B2 RhIn was studied in r²SCAN, where its heat of formation equals -0.50 eV per atom.
Co2 Ir3 Pt1 in P3m1 was studied in PET-OMat-S (machine-learned potential), where its heat of formation equals 0.06 eV per atom.
Within DFT-LDA, Ba3 S1 Se1 Te1 in P2/m (m/n superlattice, m = 1, n = 1) (remark: doubtful: it includes the strain energy of another functional's geometry) is found to have a heat of formation of -1.99 eV per atom.
SrInSnH in P3m1 was studied in GGA-PBEsol, where its heat of formation equals -0.42 eV per atom.
Measurements on PdCu (Pm-3m) find a formation enthalpy of -25.3 kJ/mol. B2 PdCu was studied in SevenNet-0 (machine-learned potential), where its heat of formation equals -0.13 eV per atom.
Ga2 Sb1 Y1 in P4/mmm was studied in MS1 (remark: doubtful: it includes the strain energy of another functional's geometry), where its heat of formation equals -0.56 eV per atom.
Within HSE, A15 V3Pd in Pm-3n is found to have a heat of formation of -0.17 eV per atom.
Within HSE, Sr4SeSTe2 in Pmm2 is found to have a heat of formation of -2.08 eV per atom.
Within r²SCAN, ordered Ta0.5Nb0.5MnFe in Pmma (m/n superlattice, m = 2, n = 2) (remark: doubtful: a missing or small moment may come from starting with too little spin, or none) is found to have a heat of formation of 0.16 eV per atom.
ordered Ta0.5Nb0.5Co3 in P4/mmm (m/n superlattice, m = 1, n = 1) was studied in HSE (remark: doubtful: it includes the strain energy of another functional's geometry), where its heat of formation equals 0.25 eV per atom.
Within rVV10, ordered Sn0.5Ge0.5S0.25Se0.75 in Pm (m/n superlattice, m = 2, n = 2) (remark: doubtful: it includes the strain energy of another functional's geometry) is found to have a heat of formation of -0.36 eV per atom.
A15 Nb3In was studied in HSE (remark: doubtful: it includes the strain energy of another functional's geometry), where its heat of formation equals -0.05 eV per atom.
Within PET-OMat-S (machine-learned potential), Ag1 Al2 Au1 S4 in P3m1 (m/n superlattice, m = 3, n = 3) is found to have a heat of formation of -0.62 eV per atom.
Within r²SCAN, Ge1 Pd1 Pt1 in P63mc is found to have a heat of formation of -0.48 eV per atom.
Hf2Ti2In in Pmmm (1 + 1 superlattice) was studied in GGA-PBEsol, where its heat of formation equals -0.07 eV per atom.
Within rev-vdW-DF2, Ta2SnMoS6Se2 in Pm (2 + 2 superlattice) is found to have a heat of formation of -0.76 eV per atom.
Ca4Zn2Al in R-3m was studied in TM (remark: doubtful: it includes the strain energy of another functional's geometry), where its heat of formation equals -0.07 eV per atom.
Within HSE, Ir5 Ta3 Ti3 W1 in Cmmm (m/n superlattice, m = 2, n = 2) is found to have a heat of formation of -0.72 eV per atom.
Within MACE-MPA-0 (machine-learned potential), Co3 Pt1 Si4 Zr2 in P-4m2 is found to have a heat of formation of -0.82 eV per atom.
Within GGA-PBEsol, C1 Hf1 Si1 Zr1 in Pm is found to have a heat of formation of -0.84 eV per atom.
Within HSE, InBAl4P2Sb4 in Pmm2 (2 + 2 superlattice) (remark: doubtful: it includes the strain energy of another functional's geometry) is found to have a heat of formation of -0.13 eV per atom.
Within HSE, Nb1 Pt3 in I4/mmm is found to have a heat of formation of -0.81 eV per atom.
In experiments on Cu2 Ge1 Se3 (Cc), the formation enthalpy is -170 kJ/mol, or -0.3 eV per atom (at 298 K, by electromotive force measurements). Cu2 Ge1 Se3 in Cc was studied in GGA-PBEsol, where its heat of formation equals -0.23 eV per atom.
Within GGA-PBEsol, Ga1 Ni1 Sc1 in Imma is found to have a heat of formation of -0.65 eV per atom.
Co1 Ir1 Si3 V1 in R3m (m/n superlattice, m = 2, n = 2) was studied in r²SCAN, where its heat of formation equals -0.51 eV per atom.
Within GGA-PBEsol, Gd2VAsO8 in I-4m2 (1 + 1 superlattice) is found to have a heat of formation of -2.74 eV per atom.
Mo1 Nb1 Ni6 in P-6m2 (m/n superlattice, m = 1, n = 1) was studied in GGA-PBEsol, where its heat of formation equals -0.19 eV per atom.
Within r²SCAN+D3(BJ), ordered Hf0.5Ti0.5V3 in P4mm (m/n superlattice, m = 1, n = 1) is found to have a heat of formation of 0.06 eV per atom.
ordered Zr0.5Ti0.5Ir2Cu in P4/mmm (m/n superlattice, m = 2, n = 2) was studied in vdW-DF-cx (remark: doubtful: it includes the strain energy of another functional's geometry), where its heat of formation equals -0.54 eV per atom.
ordered TaTeSe1.5S1.5 in C2 (m/n superlattice, m = 2, n = 2) was studied in r²SCAN (remark: doubtful: it includes the strain energy of another functional's geometry), where its heat of formation equals -0.51 eV per atom.
Within GGA-PBEsol, Ti2PdIrSiGe in P21 (2 + 2 superlattice) is found to have a heat of formation of -0.87 eV per atom.
ordered NbSn0.5Si0.5As in P-4m2 (m/n superlattice, m = 1, n = 1) was studied in GGA-PBEsol, where its heat of formation equals -0.39 eV per atom.